Simulation summary

| compound | symmetry | case | functional | remark | result | lab value |
|---|---|---|---|---|---|---|
| Mn4Ru4Rh4SiGe3 | P-43m | - | DFT-r2SCAN | - | total magnetic moment per atom 1.02 μB/atom | - |
| Pt4SSe4Te3 | Cm | neutral S_Pt defect (next to 5 Se and 1 Te), 24-atom supercell, referenced to the pure elements | rev-vdW-DF2 | doubtful: it includes the strain energy of another functional's geometry | energy of formation 1.46 eV | - |
| AgHgSBr | Pmma | As substituting for S, 1 in 8 | DFT (LDA) | doubtful: it includes the strain energy of another functional's geometry | ΔE_sub 1.33 eV | - |
| MgBa2SeO6 | Fm-3m | neutral H_i defect, 40-atom supercell, referenced to the pure elements | DFT-PBEsol | - | energy of formation 0.23 eV | - |
| SnFBr | P2_1/m | 2D sheet, layer count 2 | DFT-HSE06 | - | theoretical Eg (direct) 4.384 eV | - |
| GdCuO2 | P63/mmc | Eu substituting for Gd, 1 in 8 | DFT-HSE06 | doubtful | theoretical largest energy gap near the Fermi level 2.153 eV | - |
| GaZn3Ca | I4mm | - | DFT-PBEsol | - | DOS within ~0.4 eV of EF 0.399 states/eV per atom | - |
| PbCl2 | - | (001) film, about 9 Å thick | rev-vdW-DF2 | - | cell length a 4.477 Å; cell parameter along the b axis 7.530 Å; nearest-neighbor distance averaged over all atoms 2.832 Å; thickness between the outermost atoms 7.787 Å | - |
| SnZn4Sc3Si | P-6 | - | WC | - | DOS within ~0.4 eV of EF 0.393 states/eV per atom | - |
| TaTi4N4(100) slab | I4/m | thickness t = 10.0 Å | HISS | - | DOS within ~0.2 eV of EF 0.293 states/eV per atom | - |
| ordered K0.4Li0.6Br(010) slab | C2/m | thickness t = 8.4 Å | r2SCAN+D4 | - | surface energy 0.26 J/m^2 | - |
| Pt3Sc3Mg2 | P6_3/mcm | Pd_Pt defect, site fraction 1/12 | PET-OMat-S (machine-learned potential) | - | ΔE_sub 0.75 eV | - |
| GaRh2Hf | I4/mmm | neutral Va_Ga defect, periodic cell with 32 atoms | DFT-r2SCAN | - | DOS within ~0.4 eV of EF 0.328 states/eV per atom | - |
| CrVO4-type InPO4 | - | Si_In defect, site fraction 1/6 | WC | doubtful: it includes the strain energy of another functional's geometry | ΔE_sub -0.06 eV | - |
| SnSr4SiO8 | F222 | - | DFT-PBEsol | - | polycrystalline transverse sound velocity 2.512 km s⁻¹; Debye characteristic temperature from elastic data 331.4 K | - |
| ReTa3Se8 | Imm2 | neutral Va_Se defect (site 3 of 4), periodic cell with 24 atoms | r2SCAN+rVV10 | - | average outward relaxation of the first-neighbor shell around the defect 0.225 Å; maximum host-atom displacement 0.428 Å | - |
| SiO2 | Ibam | Bi_Si defect (site 1 of 2), site fraction 1/12 | TASK | - | net magnetic moment of the simulation cell (spin only) 1.001 μB; maximum atom-resolved spin moment 0.271 μB | - |
| ZnCo2Si | P4/mmm | - | SevenNet-l3i5 (machine-learned potential) | - | Voigt–Reuss–Hill shear modulus 69.58 GPa; Hill Young's modulus EH 186.0 GPa; C11 318.1 GPa; C12 170.2 GPa; C13 147.7 GPa; C33 202.2 GPa | - |
| Ti2Ge | P4/nmm | (101) surface, 9.7 Å film | DFT-PBEsol | - | surface energy 2.49 J/m^2 | - |
| PdPt3Zr2Si4 | P-4m2 | neutral Va_Pd defect, periodic cell with 40 atoms | PBEsol+DMFT | - | largest local d moment surviving at long times in the paramagnet 0.035 μB; highest instantaneous on-site magnetic moment of the d electrons 0.785 μB | - |
| Pb6SSe3Te2 | C2/m | neutral Se_Pb defect (site 2 of 2), periodic cell with 36 atoms | B3LYP | - | theoretical largest energy gap near the Fermi level 1.570 eV; theoretical HOMO-LUMO gap 1.570 eV | - |
| SrFe2OS2 | Pmmn | - | LAK | not the ground state | DOS within ~0.4 eV of EF 0.276 states/eV per atom; spin polarization near the Fermi level -99.99 %; maximum atom-resolved spin moment 3.528 μB | ordered moment = 3.3 μB (for Fe, 10 K, neutron powder diffraction) |
| La3CoAl3Si2 | - | (10-10) film, about 12 Å thick (on the ordered crystal's own axes) | DFT-PBEsol | - | DOS within ~0.2 eV of EF 0.601 states/eV per atom | - |
| NiTa6Ge2 | P-62m | - | PET-OMat-S (machine-learned potential) | - | compression modulus 194 GPa | - |
| AuBaO2 | R-3m | - | WC | doubtful: it includes the strain energy of another functional's geometry | enthalpy of formation -1.42 eV per atom | - |
| VP2S6 | R3 | 2D sheet, number of layers: 1 | r2SCAN+rVV10 | - | work function φ 6.18 eV | - |
| Sn2Pb6Te3S5 | Cm | - | PET-MAD-S 1.6 (machine-learned potential) | - | highest zone-center phonon frequency of the computed cell 241.4 cm⁻¹ | - |
| CuZn7Au3 | Cm | - | PET-OMat-S (machine-learned potential) | - | volume per atom 15.2 Å³ per atom | - |
| Ga5InAs3Sb3 | P1 | - | DFT-HSE06 | - | theoretical largest energy gap near the Fermi level 0.666 eV; theoretical HOMO-LUMO gap 0.666 eV | - |
| Pb5S3SeTe | Imm2 | - | DFT-PBEsol | without LO-TO splitting | highest-frequency Γ mode without LO–TO splitting 212 cm⁻¹ | - |
| Cu5Co3 | Fmmm | - | DFT-PBEsol | - | total magnetic moment per atom 0.59 μB/atom | - |
| BiInNi3 | P-6m2 | - | DFT (LDA) | - | DOS within ~0.2 eV of EF 0.650 states/eV per atom | - |